## diamond (C), doped with 10^19.4 cm⁻³ B, grown at 1700 °C with 10^−1 bar of hydrogen, annealed at 600 °C
Our DFT code (r2SCAN) results
remark: hydrogen from H2 or its compound with the anion, whichever gives it the lower chemical potential
log10 of the holes per cm³: 18.35
log10 of the solubility per cm³: 20.28
supersaturation: -0.762 eV

## SnS containing 10^20.35 Na atoms/cm³, grown at 670 °C and anion richness 1 (0 = anion-poor, 1 = anion-rich)
VASP (PBEsol with hybrid band edges) results
log10 of the holes per cm³: 20.35
acceptor level: 0.00140 eV
log10 of the compensating charge per cm³: 16.49
supersaturation: -0.0855 eV

## orthorhombic YInF$_6$ (#31)
r2SCAN+rVV10 results
volume: 12 Å³/atom

## monoclinic RbAcMo$_2$O$_8$ (#12)
r2SCAN results
volume: 18 Å³/atom

## orthorhombic ScNiAs (#62)
r2SCAN results
volume: 15 Å³/atom

## GaSe, doped with 10^17.5 cm⁻³ Zn, grown at 900 °C with anion share 0.7
Our DFT code (r2SCAN) results
log10 of the holes per cm³: 16.94
acceptor level: 0.149 eV
log10 of the solubility per cm³: 18.84
supersaturation: -0.489 eV

## Hf2PON (P3m1), (11-20) surface
r2SCAN results
surface energy: 1.7 J/m2

## monoclinic Ni$_2$Ga (#10)
r2SCAN results
density: 9.10 g/cm³
energy above competing phases: 64 meV/atom
cohesive energy: 4.32 eV/atom
states at Fermi level: 0.63 per eV per atom

## GaN (2H polytype, 10 µm layer, dopant conc. 5E+15 cm⁻³)
PBEsol results
energy above the binaries: 0.0 meV per atom

## YScCu2 (Fm-3m), (110) surface
PBE results
surface energy: 1.1 J/m2

## orthorhombic YCoSn (#62)
r2SCAN results
density: 7.00 g/cm³
energy above competing phases: 66 meV/atom
cohesive energy: 4.54 eV/atom

## Cd$_4$S$_3$Te/Ga$_3$InAs$_3$Sb (cation first, ε = −1.5% in Ga$_3$InAs$_3$Sb)
VASP (LAK) results
remark: positive if it keeps its carrier in the second material
valence band offset: 1.37 eV
conduction band offset: -0.579 eV

## CsBeBN2 (Cc)
r2SCAN+rVV10 results
net moment: 0.0 μB/atom

## lithium–oxygen complex in Al$_{27}$Ga$_9$N$_{36}$
HSE06 configuration-coordinate curves (equal parabolas), with PBE+U band edges corrected to HSE06 results
barrier to hole capture: 0.181 eV

## Si: the Si(001) surface with 2 P and 2 H added, structure 543b41
Our DFT code (PBEsol) results
energy from the start: -2.24 eV

## (111)-oriented tetragonal LaPt$_2$Si$_2$ surface (#129)
r2SCAN results
work function: 4.0 eV

## tetragonal ScIr$_4$In$_4$ (#119)
r2SCAN results
computed band gap: 0.0 eV

## V-phase Ti$_4$Ni$_4$Si$_7$
r2SCAN results
net moment: 0.0 μB/atom

## orthorhombic CsBi$_2$F$_7$ (#59)
r2SCAN results
density: 5.91 g/cm³
energy above competing phases: 17 meV/atom
cohesive energy: 3.84 eV/atom

## trigonal CaYGeBr (#156)
r2SCAN results
density: 3.97 g/cm³
energy above competing phases: 263 meV/atom
cohesive energy: 4.04 eV/atom

## +1% strained H$_3$CO-Si-O-Si(O)(O)-Br surface dimer
VASP (PBE, initial state) results
O 1s shift: -0.34 eV
Si 2p shift of the right atom: 2.00 eV

## Th3Sn (Pm-3n), (111) surface
PBE results
work function: 3.4 eV

## L21 ScCu$_2$Ga
r2SCAN results
energy of formation: -0.4 eV/atom

## trigonal KLa$_2$PTe$_2$ (#164)
r2SCAN+rVV10 results
density: 4.88 g/cm³
energy above competing phases: 36 meV/atom
cohesive energy: 4.72 eV/atom

## CdI2-type GeI2 (P-3m1)
optB86b-vdW results
volume: 36 Å³/atom
experiment: GeI2 (P-6m2): volume 32.94 Å³/atom (diffraction)

## (101)-oriented orthorhombic CuPdO$_2$ surface (#47)
r2SCAN results
work function: 5.4 eV

## F–Si–CH$_2$–Si–CH$_3$ dimer at ε = +1%
PBE results
strain and crowding energy: 0.51 eV per dimer
ionisation energy: 4.34 eV

## CaCeBi2O6 (Cm)
r2SCAN results
volume: 15 Å³/atom

## ZnTe containing 10^16.9 Ag atoms/cm³, grown at 620 °C and anion richness 1 (0 = anion-poor, 1 = anion-rich)
HSE (33% exact exchange) defect energies in mass action results
log10 of the holes per cm³: 16.93
supersaturation: -0.705 eV

## (112)-oriented tetragonal BaNiS$_2$ surface (#129), spin polarization neglected
PBE results
work function: 4.1 eV

## rhombohedral Ba$_2$Pt (#166)
PBE results
density: 5.68 g/cm³
energy above competing phases: -52 meV/atom
cohesive energy: 3.77 eV/atom
states at Fermi level: 0.47 per eV per atom

## monoclinic BaPr$_3$Ni$_4$ (#13), spin polarization neglected
r2SCAN results
volume: 24 Å³/atom